Computed values

formula  space group  case  functional  remark  result  measured
K2NiF4-type Ba2ZrO4  -  +1% uniaxial strain parallel to [100]  DFT-r2SCAN  -  length of lattice vector c 13.43 Å; mass per unit volume 5.984 g/cm3; mean nearest-neighbor separation 2.255 Å; longest Ba–neighbour distance in the first coordination sphere 2.983 Å; mean lateral strain ε_lat -0.224 %  unstrained Ba2ZrO4 (I4/mmm): a = 4.205, c = 13.587 Å (diffraction)
rhombohedral MgZnSe2  R3m  -  DFT-r2SCAN  -  m_e* 0.16 m_0  -
tetragonal CaIr2SiGe  I4mm  +2% (100) biaxial strain, out-of-plane dimension fixed  DFT-HSE06  -  computed band gap E_g 0.00 eV  -
Mg2HgZnTe4  Pmm2  -  r²SCAN+rVV10  -  E_form -0.67 eV atom⁻¹  -
tetragonal BaZnGa2Al  I-4m2  uniaxial [001] strain of +2%, laterally clamped  DFT-r2SCAN  -  N(E) within ~0.2 eV of E_F 0.316 states/eV per atom; strain energy 2.394 meV atom⁻¹; uniaxial stress (tension positive) 1.685 GPa  -
wurtzite beryllium selenide  P6_3mc  +3% [1-100]/[11-20] shear strain  DFT-r2SCAN  -  mean nearest-neighbor separation 2.224 Å; min. Be–1NN distance 2.224 Å; longest Be–neighbour distance in the first coordination sphere 2.249 Å  -
tetragonal MgZnO2  P4/mmm  +1.5% uniaxial strain parallel to [110]  DFT-r2SCAN  -  strain energy 1.226 meV atom⁻¹; uniaxial stress (tension positive) 2.791 GPa  -
NiAs-type TiAs  P63/mmc  -  DFT-r2SCAN  -  resistivity ρ at 300 K 34.0 uOhm cm  -
BaLaNO  R3m  -  PBEsol+D4  doubtful  ε_∞ (isotropic average) 6.905; polarization-averaged long-wavelength refractive index 2.628  -
RbVCl3  P63/mmc  -  mBEEF  not the ground state  highest spin moment of any atom 2.685 μ_B  ordered moment 2.3 μB (for V, extrapolated to 0 K)
Zr2MnVPt4  Cmmm  -  DFT-r2SCAN  -  wavenumber of the lowest-lying optical phonon at the Brillouin zone centre (negative if imaginary) 79.59 cm⁻¹  -
rhombohedral In3Al2As5  R3m  +3% uniaxial strain parallel to [0001]  vdW-DF3-opt1  -  cell volume per atom 26.7 Å³ per atom  -